When SrScIr4 (F-43m) (+4.5% biaxial strain in the (001) plane) is calculated with PBEsol, the cell volume per atom is 18 Å³ per atom.
We ran LDA on Fe3Al (Fm-3m) and found that its cell volume per atom is 11 Å³ per atom.
When RuNi (R-3m, No. 166) (-0.8% (0001) biaxial strain) is calculated with LDA, the cell volume per atom is 12 Å³ per atom.
When SnS2 (Fd-3m) is calculated with PET-MAD-S 1.6+D3(BJ) (machine-learned potential), the cell volume per atom is 23 Å³ per atom.
We ran PBEsol on AgIn (P4/mmm, No. 123) (input structure: Cmmm, No. 65) and found that its cell volume per atom is 20 Å³ per atom.
We ran PET-OMat-S (machine-learned potential) on La2LuAl3O9 (Cmmm, No. 65) (under an applied pressure of 6 GPa) and found that its cell volume per atom is 10 Å³ per atom.
When CaCdC2O6 (R-3, No. 148) is calculated with PBEsol, the cell volume per atom is 12 Å³ per atom.
We ran LDA on BaCdAsF (P4/nmm) and found that its cell volume per atom is 22 Å³ per atom.
We ran PBE+D3(BJ) on alpha-Sn (Fd-3m, No. 227) (+1% (001) biaxial strain) and found that its cell volume per atom is 36 Å³ per atom. In experiments on unstrained Sn (Fd-3m), the volume is 34.19 Å³/atom (diffraction).
When CsCl-type IrAl (under uniaxial strain of -3% in the [111] direction) is calculated with LDA, the cell volume per atom is 13 Å³ per atom.
We ran PET-OMAD-S (machine-learned potential) on SnSi2O6 (C2, No. 5) (+0.75% (001) biaxial strain) and found that its cell volume per atom is 14 Å³ per atom.
When Cu (Fm-3m) (at 5 GPa) is calculated with PBEsol, the cell volume per atom is 11 Å³ per atom. When Cu (Fm-3m) at ambient pressure is measured, the volume is 11.58 Å³/atom (diffraction).
When demicheleite-(I) (BiSI) (Pnma, No. 62) (under uniaxial strain of -3% in the [100] direction) is calculated with r2SCAN+rVV10, the cell volume per atom is 31 Å³ per atom. Experimentally, unstrained BiSI (Pnma) has a volume of 29.62 Å³/atom (diffraction).
We ran PBEsol on In2GaAlS6 (P-6m2, No. 187) (under an applied pressure of 2 GPa) and found that its cell volume per atom is 20 Å³ per atom.
We ran rVV10 on SnGe7SSe7 (Pm, No. 6) (under uniaxial strain of +0.75% in the [001] direction) and found that its cell volume per atom is 25 Å³ per atom.
When Ti2WNiSi4 (Pm, No. 6) is calculated with MACE-MPA-0 (machine-learned potential), the cell volume per atom is 14 Å³ per atom.
When ordered Si0.5Ge0.5 (P6_3/mmc, No. 194) is calculated with MACE-MPA-0 (machine-learned potential), the cell volume per atom is 18 Å³ per atom.
When InGaO3 (P6_3/mmc, No. 194) (-0.8% (0001) biaxial strain) is calculated with PBE, the cell volume per atom is 12 Å³ per atom. Experiment gives unstrained InGaO3 (P63/mmc) a volume of 11.42 Å³/atom (diffraction).
When Ti4C3 (R-3m) (-1.5% biaxial strain in the (10-10) plane) is calculated with PET-OMAD-S (machine-learned potential), the cell volume per atom is 12 Å³ per atom.
When Mn2CoNi (Pmmm, No. 47) (+0.75% (100) biaxial strain) is calculated with MEAM (force field), the cell volume per atom is 12 Å³ per atom.
We ran rev-vdW-DF2 on 2H-WSSe (P6_3mc, No. 186) (+1% (0001) biaxial strain) and found that its cell volume per atom is 20 Å³ per atom.
When In6AlAs7 (Cm) is calculated with MACE-MPA-0 (machine-learned potential), the cell volume per atom is 29 Å³ per atom.
When ordered Hf0.5Zr0.5C (P4/mmm, No. 123) (under uniaxial strain of +1% in the [001] direction) is calculated with SevenNet-0 (machine-learned potential), the cell volume per atom is 13 Å³ per atom.
We ran PET-OMAD-S (machine-learned potential) on cubic perovskite CaSnO3 (Pm-3m, No. 221) and found that its cell volume per atom is 13 Å³ per atom. When CaSnO3 (Pm-3m) is measured, the volume is 10.97 Å³/atom (diffraction).
When ScIn3O6 (R3, No. 146) (under uniaxial strain of -2% in the [0001] direction) is calculated with MACE-MPA-0 (machine-learned potential), the cell volume per atom is 13 Å³ per atom.
We ran PBEsol on Cr2SeTe (Amm2) and found that its cell volume per atom is 19 Å³ per atom.
When Cd2Zn6SeS5Te2 (Cmm2, No. 35) (+2% (001) biaxial strain) is calculated with Stillinger-Weber (force field), the cell volume per atom is 24 Å³ per atom.
We ran r2SCAN on ordered Ta0.5Nb0.5N (P3m1, No. 156) (under an applied pressure of 10 GPa) and found that its cell volume per atom is 13 Å³ per atom.
When Hf2ZrTiO8 (Cmm2, No. 35) is calculated with PET-MAD-S 1.6 (machine-learned potential), the cell volume per atom is 12 Å³ per atom.
We ran SevenNet-0 (machine-learned potential) on GaIn2BN4 (Pm) and found that its cell volume per atom is 12 Å³ per atom.
When LaGdCuO4 (I4mm) is calculated with PBE, the cell volume per atom is 14 Å³ per atom.
We ran PBEsol on MgCd3Zn4O8 (Pm, No. 6) and found that its cell volume per atom is 13 Å³ per atom.